First-principles data

When CdSiPSb (R3m, No. 160) is calculated with DFT (PBEsol), the volume is 25.2 Å³ per atom.

We ran DFT (PBE) on chalcopyrite CuGaS2 (I-42d) and found that its volume is 19.2 Å³ per atom. In the lab, it shows a volume of 18.72 Å³/atom (diffraction).

We ran DFT-LDA on Bi6Te5Se (P3m1) (+1% uniaxial strain along [1-100]) and found that its volume is 32.4 Å³ per atom.

We ran DFT (PBEsol) on Mo$_3$Ga (Cmmm, No. 65) and found that its volume is 15.3 Å³ per atom. In experiments on Mo3Ga (Pm-3n), the volume is 15.05 Å³/atom (45 K, diffraction).

When C54 TiSi$_2$ (Fddd, No. 70) (-1% [001] uniaxial strain) is calculated with PET-OMAD-S (machine-learned potential), the volume is 13.7 Å³ per atom. In experiments on unstrained TiSi2 (Fddd), the volume is 14.14 Å³/atom (diffraction).

When Na6SiTe (Pmmm) is calculated with DFT (PBEsol), the volume is 37.1 Å³ per atom.

We ran MACE-MPA-0 (machine-learned potential) on Fe2Au3 (I4/mmm) and found that its volume is 15.8 Å³ per atom.

We ran PET-OMAD-S (machine-learned potential) on SnSi7 (Cm) and found that its volume is 21.6 Å³ per atom.

We ran PET-OMat-S (machine-learned potential) on WTeO$_6$ (I4/m, No. 87) and found that its volume is 13.6 Å³ per atom.

When ZnGaS$_2$Cl (P2/m, No. 10) is calculated with DFT (PBE), the volume is 21.2 Å³ per atom.

When B2 CoAl (Pm-3m, No. 221) is calculated with DFT (PBEsol), the volume is 11.2 Å³ per atom.

We ran DFT-LDA on Ga$_2$NP (P3m1, No. 156) and found that its volume is 15.3 Å³ per atom.

When Sr$_2$OS (R-3m, No. 166) is calculated with DFT (PBEsol), the volume is 21.4 Å³ per atom.

We ran PET-OMAD-S (machine-learned potential) on InGaAlAs$_3$ (Imm2, No. 44) and found that its volume is 24.5 Å³ per atom.

We ran PBE+U on EuFe$_3$Al$_9$ (C2/m, No. 12) and found that its volume is 15.5 Å³ per atom.

When SiO2 (P6222) (+2% uniaxial strain along [0001]) is calculated with rigid-ion Morse (force field), the volume is 13.9 Å³ per atom. In the lab, unstrained SiO2 (P6222) shows a volume of 13.23 Å³/atom (diffraction).